Simulation summary

When LaRhGe$_3$ in I4mm, tetragonal is calculated with HSE06 hybrid DFT, the volume per atom is 19.7 Å^3/atom. We ran HISS on Au$_2$HgSiSe$_4$ in I$\bar{4}$2m, tetragonal and found that its volume per atom is 25.1 Å^3/atom. When InAlB$_2$P$_4$ in Pmm2, orthorhombic is calculated with r2SCAN meta-GGA, the volume per atom is 16.8 Å^3/atom. We ran DFT-LDA on InGa$_3$Al$_2$P$_2$As$_4$ in P1, triclinic and found that its volume per atom is 22.2 Å^3/atom. We ran DFT-LDA on Pb4CdS4Se in R3m and found that its volume per atom is 24.3 Å^3/atom. When rubidium in Fddd, orthorhombic is calculated with MACE-MPA-0 (machine-learned potential) (remark: doubtful: it relaxed to a cell whose proportions differ from the given one's by over 8%), the volume per atom is 97.0 Å^3/atom. When Rb (Im-3m) is measured, the volume is 88.70 Å³/atom (90 K, diffraction). When yttrium oxyfluoride in P4/nmm, tetragonal is calculated with SevenNet-0 (machine-learned potential), the volume per atom is 12.0 Å^3/atom. In the lab, YOF (R-3m) shows a volume of 13.10 Å³/atom (diffraction). When aluminum arsenate in I$\bar{4}$, tetragonal is calculated with r2SCAN meta-GGA, the volume per atom is 16.4 Å^3/atom. Experiment gives AlAsO4 (P3121) a volume of 13.63 Å³/atom (293 K, diffraction). When Be$_2$Zn$_2$STe$_3$ in Pmm2, orthorhombic is calculated with HISS, the volume per atom is 23.0 Å^3/atom. We ran PET-OMat-S (machine-learned potential) on YScIn$_2$N$_4$ in R3m, rhombohedral (-3% uniaxial strain along [0001]) and found that its volume per atom is 12.8 Å^3/atom. When MgRuNiAl in F$\bar{4}$3m, cubic is calculated with r2SCAN meta-GGA, the volume per atom is 13.2 Å^3/atom. We ran r2SCAN meta-GGA on CrFe$_2$Pd$_2$ in I4/mmm, tetragonal (at 3 GPa) (remark: doubtful) and found that its volume per atom is 13.4 Å^3/atom. When BaMgAl$_3$ in I$\bar{4}$m2, tetragonal is calculated with DFT (PBEsol), the volume per atom is 24.4 Å^3/atom. We ran DFT (PBEsol) on Na2CuAs in Cmcm (+2% uniaxial strain along [001]) and found that its volume per atom is 20.7 Å^3/atom. When Mn$_3$PtC in P$\bar{4}$m2, tetragonal is calculated with MS-B86bl, the volume per atom is 12.2 Å^3/atom. When GaPOS$_3$ in P1, triclinic is calculated with B3PW91, the volume per atom is 21.7 Å^3/atom. When K$_2$TlGaSe$_6$ in Cm, monoclinic is calculated with B1WC, the volume per atom is 28.2 Å^3/atom. When K$_2$PbSe$_2$O$_8$ in R$\bar{3}$m, rhombohedral (-2.4% biaxial strain in the (11-20) plane) is calculated with DFT (PBEsol), the volume per atom is 14.8 Å^3/atom. We ran MACE-MPA-0 (machine-learned potential) on SrCu$_2$Al$_9$ in P6/mmm, hexagonal and found that its volume per atom is 18.6 Å^3/atom. When TiNbCu$_2$Si$_4$ in P4mm, tetragonal is calculated with WC, the volume per atom is 13.7 Å^3/atom. We ran Stillinger-Weber (force field) on Cd$_3$ZnS$_3$Te in R3m, rhombohedral and found that its volume per atom is 25.6 Å^3/atom. When Fr$_2$KIBr$_2$ in C2/m, monoclinic is calculated with r²SCAN+D3(BJ), the volume per atom is 48.0 Å^3/atom. When CsLaPbF$_6$ in P3, trigonal is calculated with DFT (PBEsol), the volume per atom is 16.8 Å^3/atom. When rhombohedral nickel carbide is calculated with BEEF-vdW, the volume per atom is 10.0 Å^3/atom. When CaMgRh$_2$Ge$_2$ in P$\bar{3}$m1, trigonal is calculated with r²SCAN+SOC, the volume per atom is 18.2 Å^3/atom. When C49 titanium disilicide in Cmcm, orthorhombic (+4.5% uniaxial strain along [001]) is calculated with HSE06 hybrid DFT, the volume per atom is 14.3 Å^3/atom. Measurements on unstrained TiSi2 (Fddd) find a volume of 14.14 Å³/atom (diffraction). We ran WC on ordered Sc$_{0.5}$Al$_{0.5}$N in P$\bar{4}$m2, tetragonal (+2% biaxial strain in the (001) plane) and found that its volume per atom is 12.5 Å^3/atom. When BeZn$_4$S$_3$Te$_2$ in R3m, rhombohedral (-2% biaxial strain in the (10-10) plane) is calculated with DFT (PBEsol), the volume per atom is 21.1 Å^3/atom. When YNb$_2$Al$_4$ in I4/mmm, tetragonal is calculated with MACE-MPA-0 (machine-learned potential), the volume per atom is 18.6 Å^3/atom. When ordered MgS$_{0.5}$Se$_{0.5}$ in R$\bar{3}$m, rhombohedral (-1% biaxial strain in the (0001) plane) is calculated with DFT (PBEsol), the volume per atom is 18.5 Å^3/atom. We ran PET-OMat-S (machine-learned potential) on Sc$_2$IrAg in Fm$\bar{3}$m, cubic and found that its volume per atom is 18.3 Å^3/atom. When NbNi$_2$Si$_2$ in I4/mmm, tetragonal is calculated with HSEsol, the volume per atom is 12.4 Å^3/atom.